SG4 run on La3Bi2S (lanthanum bismuth sulfide) (Immm) finished: ΔEf = -1.4 eV per atom
hybrid DFT (HSE06) run on AgMn2InTe4 (silver manganese indium telluride) (I-42m), +1.5% biaxial strain in the (001) plane, other dimensions held (remark: without LO-TO splitting) finished: highest Γ-point phonon frequency = 175 cm-1
DFT (r2SCAN) run on CoGa2Se4 (cobalt gallium selenide) (I-42m), on the lattice of MnGa2Se4 finished: total magnetic moment per atom = 0.0 μB/atom
DFT-PBEsol run on intermetallic MnFe3 (Pm-3m) (remark: doubtful) finished: incompressibility = 320 GPa
PET-MAD-S 1.6 (machine-learned potential) run on CsKLi2Se2 (cesium potassium lithium selenide) (P4mm) finished: ΔEf = -1.4 eV per atom
DFT (r2SCAN) run on HgMg3Te2Se2 (Amm2) finished: effective mass of electrons = 0.14 m₀
GFN1-xTB (tight binding) run on Ge4SnSi2C (Pm) finished: volume per atom = 20 Å³/atom
DD-r2SCANH run on tetradymite-type Bi2Se2Te, +0.75% biaxial strain in the (0001) plane finished: calculated direct band gap = 1.155 eV; vs experimental value: unstrained Bi2Se2Te (alloy, R-3m): band gap 0.25 eV (ARPES at 10-80 K)